Simulation summary

scandium aluminate (R3c, #161) by LDA => V/N 9 A^3/atom; vs measured: ScAlO3 (Pnma): volume 9.30 Å³/atom (293 K, diffraction)
Zn2Ge2As3P (C2) by SevenNet-l3i5 (machine-learned potential) => Voigt–Reuss–Hill shear modulus 24.28 GPa, E_VRH 64.87 GPa, ω_max(Γ) of the simulation cell 334.1 cm-1, energy relative to the composition-weighted average of ZnGeP2 and ZnGeAs2 in their I-42d forms -4.178 meV/atom, Poisson's ratio (Hill) 0.336, longitudinal sound speed in the polycrystalline material 4.497 km s⁻¹
Hg2CoHf3Y3 (Amm2, #38), point defect Y_Hg^×, 27 atoms per supercell, pure elements as reference by PET-OMat-S (machine-learned potential) => defect formation enthalpy ΔH_f 1.3 eV
RuPdZnPb (P4mm), (110) surface, 4.6 Å film by GGA-PBEsol => WF 4.3 eV
ReWMoS6 (Cm, #8) by r2SCAN+rVV10 (remark: doubtful) => average DOS within approximately ±0.4 eV of the Fermi level 0.407 states/eV per atom
tetragonal BaTiO3 (P4mm) by GGA-PBEsol => V/N 13 A^3/atom; vs measured: volume 12.86 Å³/atom (diffraction)
MoSeTe (R3m, #160), nanosheet, 1L by rVV10 => computed bandgap energy 1.3 eV
θ-Al2O3 (C2/m), (110) surface, 8.6 Å film by GGA-PBE => computed bandgap energy 3.2 eV; vs measured: bulk Al2O3 (θ, C2/m): band gap 7.4 eV
SnSi5C6 (P31m, #157) by SevenNet-l3i5 (machine-learned potential) => B_0 198 GPa
NaGeI3 (P21/m, #11), nanosheet, 2 monolayers by PBE+D3(BJ) => cleavage energy E_cl 0.3 J m-2
AlNi6Ti (P4/mmm, #123) by GGA-PBE (remark: doubtful) => average DOS within approximately ±0.4 eV of the Fermi level 0.584 states/eV per atom
TiNbB2 (Amm2), neutral B interstitial, 28-atom cell, from the pure elements by PET-MAD-S 1.6 (machine-learned potential) => defect formation enthalpy ΔH_f 2.5 eV